Simulation summary

crystal; space group; system; functional; remark; result; observed
rhombohedral CsNbF₆; R-3; -; DFT (PBE); doubtful; lattice constant c 8.459 Å; a = 7.866, c = 8.162 Å (diffraction structure determination)
trigonal ordered Cd₀.₅Zn₀.₅O; P3m1; -0.75% (10-10) biaxial strain; DFT (PBEsol); -; "lattice constant c 5.595 Å; density 6.279 g/cm³; mean distance to the nearest neighbour 2.013 Å; shortest distance from O to its first shell of neighbours 1.936 Å; longest distance from O to its first shell of neighbours 2.193 Å; strain normal to the (10-10) plane 1.022 %"; -
tetragonal PbTiO₃; P4mm; -1.6% (110) biaxial strain; DFT (PBEsol); doubtful; lattice constant c 4.190 Å; unstrained PbTiO3 (tetragonal perovskite, P4mm): a = 3.903, c = 4.144 Å (298 K)
anatase-type SnO₂; I4₁/amd; -4.5% (100) biaxial strain; DFT (PBEsol); -; "lattice constant c 9.803 Å; density 6.449 g/cm³; mean distance to the nearest neighbour 1.990 Å; shortest distance from Sn to its first shell of neighbours 1.975 Å; longest distance from Sn to its first shell of neighbours 2.092 Å; strain normal to the (100) plane 2.876 %"; unstrained SnO2 (cassiterite, P42/mnm): density 6.99 g/cm³ (pure material)
tetragonal Nb₂Ru₃Co₃; P-4m2; uniaxial strain ε = +0.5% along [100]; DFT (PBEsol); -; "lattice constant c 7.396 Å; density 10.65 g/cm³; mean distance to the nearest neighbour 2.609 Å; shortest distance from Nb to its first shell of neighbours 2.594 Å; longest distance from Nb to its first shell of neighbours 2.671 Å; mean transverse strain -0.188 %"; -
anti-K2NiF4-type Ba₄As₂O; -; +2.4% (100) biaxial strain; DFT (PBEsol); -; "lattice constant c 17.54 Å; density 5.030 g/cm³; mean distance to the nearest neighbour 2.932 Å; shortest distance from O to its first shell of neighbours 2.550 Å; longest distance from O to its first shell of neighbours 2.638 Å; strain normal to the (100) plane -0.998 %"; unstrained Ba4As2O (I4/mmm): c = 17.336 Å
trigonal GaVC₂; P3m1; -; DFT (PBEsol); doubtful; "lattice constant c 9.457 Å; shortest distance from Ga to its first shell of neighbours 1.994 Å"; -
CuZnCr4O8; I-4m2; +2.4% biaxial strain in the (100) plane; DFT (PBEsol); -; "lattice constant c 8.218 Å; density 5.387 g/cm³; mean distance to the nearest neighbour 1.966 Å; shortest distance from Zn to its first shell of neighbours 1.965 Å; longest distance from Zn to its first shell of neighbours 1.984 Å"; -